Calculated properties

As measured, SnO (P4/nmm) has a band gap of 0.7 eV (indirect, approximate).
Task: estimate the LDA (VWN) result for tin monoxide (Pmn2₁).
Answer: calculated band gap 1.25 eV

Q: What does GFN1-xTB (tight binding) give for ordered Zr₀.₅Ti₀.₅S₂ (P2₁2₁2)?
A: The calculated band gap is 0.18 eV.

Task: estimate the DFT (PBE) result for ordered BaSe₀.₇₅S₁.₂₅ (P1).
Answer: calculated band gap 1.02 eV

Task: estimate the HSE06 hybrid DFT result for Ga₂InY₃N₆ (Cm).
Answer: calculated band gap 2.29 eV

Q: What does HSE06@PBE give for the (100) surface of GeSiO4 (Cmmm) (12.3 Å film)?
A: The calculated band gap is 4.46 eV.

When InTe (P63/mmc) is measured, the band gap is 1.8 eV (film, 2 layers, scanning tunnelling spectroscopy).
Q: What does SCAN give for a sheet of InTe (R3m) (2 layers)?
A: The calculated band gap is 1.15 eV.

Task: estimate the HSE06@PBE result for a Ga₂InN₃(0 1 0) slab (Cm) (slab thickness = 10.0 Å).
Answer: calculated band gap 1.70 eV

In the lab, bulk AlP (zincblende, F-43m) shows a band gap of 2.45 eV (298 K, indirect).
Q: What does r2SCAN+rVV10 give for a wurtzite aluminum phosphide(101̄0) slab (P6₃mc) (slab thickness = 10.0 Å)?
A: The calculated band gap is 2.14 eV.

In experiments on bulk GeBiSbTe4 (trigonal, R-3m), the band gap is 0.2 eV.
Task: estimate the DFT-LDA result for a 2D slab of GeBiSbTe₄ (Cm) (layer count 2).
Answer: calculated band gap 0.00 eV

Task: estimate the HSE06 hybrid DFT result for cesium hexafluorotitanate (P3̄m1).
Answer: calculated band gap 7.09 eV

Measurements on BN (P-6m2) find an optical gap of 5.83 eV (film, 1 layer, UV-vis absorption).
Task: estimate the HSE06@PBE result for a 2D slab of boron nitride (P6̄m2) (layer count 3).
Answer: calculated band gap 5.73 eV

Q: What does B3LYP give for ScBS₂O (Cc)?
A: The calculated band gap is 3.59 eV.